Computed values

CuSbTe2 (copper antimony ditelluride) (space group R-3m) by r2SCAN -> average DOS within approximately ±0.2 eV of the Fermi level 0.317 states/eV per atom
InB3O6 (space group C2) by MACE-MPA-0 (machine-learned potential) -> Voigt–Reuss–Hill shear modulus 17.49 GPa, E_VRH 49.16 GPa
Pt7Cd (space group Fm-3m) by r2SCAN (remark: doubtful) -> average DOS within approximately ±0.2 eV of the Fermi level 1.042 states/eV per atom
w-indium mononitride, +1% biaxial strain in the (0001) plane by HSEsol (remark: doubtful: the step to a band edge, which was taken from another method's bands, may not hold here) -> computed energy gap 0.61 eV [observed: unstrained InN (P63mc): band gap = 0.7 eV (photoluminescence)]
TaSi5C2Ge4 (space group Pm) by PET-MAD-S 1.6 (machine-learned potential) -> V/N 16.3 A^3/atom
Bi3Sr2Cs5 (space group I4/mmm) by PET-OMat-S (machine-learned potential) (remark: without LO-TO splitting) -> highest-frequency Γ mode without LO–TO splitting 101 1/cm
Ga3InSe2S2 (space group P3m1) by LDA -> computed energy gap 0.70 eV
GeSb2Te4 (GST-124), 2D sheet by LDA -> conduction band minimum below the vacuum level 4.30 eV